crystal, space group, system, theory, result, measured
LaLuO₃, "Ia3̄, No. 206", disordered solid solution, HSE06, bandgap calculated with spin–orbit coupling (SOC) 4.83 eV, "LaLuO3 (Ia-3): band gap = 5.4 eV (film, photoconductivity threshold)"
Ta2CSe2, P-3m1, -, r2SCAN+rVV10, bandgap calculated with spin–orbit coupling (SOC) 0.00 eV, -
In₀.₉₃₃Bi₀.₀₆₇N, "P6₃mc, No. 186", disordered solid solution, HSE06, bandgap calculated with spin–orbit coupling (SOC) 0.66 eV, -
Sr₃Si₀.₁₂₅Ge₀.₈₇₅O, "Pnma, No. 62", disordered solid solution, HSE06, bandgap calculated with spin–orbit coupling (SOC) 0.67 eV; calculated band gap bowing parameter 0.11 eV, -
BaZr₀.₄₇₆Ti₀.₅₂₄O₃, "Pm3̄m, No. 221", disordered solid solution, HSE06, bandgap calculated with spin–orbit coupling (SOC) 4.01 eV; calculated minimum direct band gap 4.27 eV; calculated band gap bowing parameter -0.42 eV, -
Ga0.622In0.378Sb, F-43m, random alloy, HSE06, bandgap calculated with spin–orbit coupling (SOC) 0.35 eV; calculated band gap bowing parameter 0.50 eV, -